Simulation summary

KLuW2O8 (space group C2/c) | PBE+U | lattice parameter a 10.867 Å | lattice parameter b 10.401 Å | c lattice constant 7.531 Å | unit cell parameter beta 131.06 degrees [measured: a = 10.576, b = 10.214, c = 7.487 Å (single crystal, single-crystal X-ray diffraction, on the paper's own axes)]